Benchmark for γ-MgH2 (Pbcn)

Bulk modulus: calculated: DFT (r2SCAN) 51 GPa; DFT-PBEsol 48.98 GPa; vdW-DF-C09 48.45 GPa; r²SCAN+rVV10 52 GPa; PET-OMat-S (machine-learned potential) 46.8 GPa | experiment: 44 GPa (295 K)